Within evGW0 from r2SCAN, tetragonal SiS2 in I-42d is found to have a smallest direct gap from eigenvalue self-consistent GW0 of 4.96 eV.
Within evGW0 from r2SCAN, YAl3N4 in Cm is found to have a smallest direct gap from eigenvalue self-consistent GW0 of 4.84 eV.
Within evGW0 from r2SCAN, SrSiN₂ in P2₁/c, no. 14 is found to have a smallest direct gap from eigenvalue self-consistent GW0 of 4.97 eV. Experimentally, SrSiN2 (P21/c) has an optical gap of 4.2 eV (roughly, at an unstated temperature).
barium hexatitanate (BaTi₆O₁₃) in P1̄, no. 2 was studied in evGW0 from r2SCAN, where its smallest direct gap from eigenvalue self-consistent GW0 equals 4.92 eV.